DFT results

MS0 gives NaCaBi [F4̄3m, cubic] an energy of formation of -0.7 eV per atom. DFT-PBEsol predicts that MgZnSiO₄ [Imma, orthorhombic] (remark: doubtful) has a hole mass (harmonic mean over directions) of 0.862 m_e. DFT-HSE06 predicts that Ti₂CuGe [P4/mmm, tetragonal] has a calculated band gap of 0.0 eV. DFT-PBEsol gives argutite (GeO₂) a lowest optical phonon at the zone centre (negative if imaginary) of 150.7 cm⁻¹, a mean electronic relative permittivity of 4.409, a long-wavelength refractive index (mean over directions) of 2.100 and a birefringence (extraordinary less ordinary index) of 0.067. In the lab, it shows an electronic permittivity of 4.1 (in the basal plane) and a refractive index of 2.016 (crystalline, 6-coordinated Ge, at 589 nm, mean over crystal directions if anisotropic). In the lab, GeO2 (hexagonal, P3121) shows a size of the birefringence of 0.04. HSE12s gives 15R-ZnS (ε_[112̄0] = +3.6%, uniaxial) a calculated band gap of 3.5 eV. Measurements on unstrained ZnS (cubic, F-43m) find a band gap of 3.8 eV (single crystal). DFT-PBEsol gives chalcopyrite MgSnP₂ (ε_[110] = +2.4%, uniaxial) a volume of 25 Å³ per atom. DD-RSH-CAM predicts that ordered Ba₀.₅Sr₀.₅Te [R3m, rhombohedral] has a calculated smallest direct gap of 3.370 eV. HSEsol predicts that Ta₂NbRu₆Pt₃ [C2/m, monoclinic] (pressure: 2 GPa) has a density of states within about 0.4 eV of the Fermi level of 0.461 states/eV per atom. DFT-r2SCAN predicts that KLiCu2Br4 [I222] (+1% uniaxial strain along [010]) (remark: without LO-TO splitting) has a top optical phonon of 302 cm⁻¹. DFT-r2SCAN predicts that Lu₂InSn₃O₆ [C2/m, monoclinic] ((010) in-plane biaxial strain of -1%) has a volume of 16 Å³ per atom. DFT-HSE06 predicts that BaAuSn [P6₃/mmc, hexagonal] ((112̄0) in-plane biaxial strain of -0.75%) has a volume of 32 Å³ per atom. DFT-HSE06 gives CsNbS2 [P-6m2] a calculated smallest direct gap of 1.251 eV. OFR2 predicts that CaP [P-6m2] has a volume of 24 Å³ per atom. DFT-HSE06 predicts that TaIrAl [I4mm, tetragonal] has an energy of formation of -0.8 eV per atom. vdW-DF2 predicts that NiPtO3 [R-3] has a calculated smallest direct gap of 1.280 eV. DFT-r2SCAN predicts that NiPSe₃ [C2/m, monoclinic] ((001) in-plane biaxial strain of +2.4%) (remark: not the ground state) has a largest spin moment on one atom of 1.382 μB. DFT-HSE06 gives Zr₃Pb [P6₃/mmc, hexagonal] a density of states within about 0.2 eV of the Fermi level of 0.723 states/eV per atom. DFT-r2SCAN gives MgLu₃O [Pm3̄m, cubic] an elastic constant C33 of 163.8 GPa, an elastic constant C44 of 50.82 GPa, a highest zone-centre vibration of the computed cell of 367.2 cm⁻¹, a Poisson's ratio (Hill average) of 0.222, a longitudinal speed of sound in a polycrystal of 4.103 km/s and a transverse speed of sound in a polycrystal of 2.452 km/s. DFT-HSE06 gives WZ InP (+1.5% shear, axes [112̄0] and [0001]) (remark: without LO-TO splitting) a top optical phonon of 336 cm⁻¹. As measured, InP (F-43m) has a highest zone-centre phonon of 304 cm⁻¹ (at room temperature, by Raman scattering, on a single crystal). SOGGA gives KAgPo [P4/nmm] a volume of 31 Å³ per atom. r²SCAN+D4+SOC gives Sr₃CdS₄ [Pm3̄m, cubic] a calculated band gap of 0.4 eV. DD-r²SCANH+SOC predicts that Sr3Ca3PbS8 [R-3m] has a calculated band gap of 1.5 eV. HISS predicts that InAl3P4 [P3m1] (+6.75% shear strain between [0001] and [1-100]) has a calculated smallest direct gap of 2.816 eV. vdW-DF2 gives WAlO₄ [Cmmm, orthorhombic] a lowest optical phonon at the zone centre (negative if imaginary) of 157.5 cm⁻¹.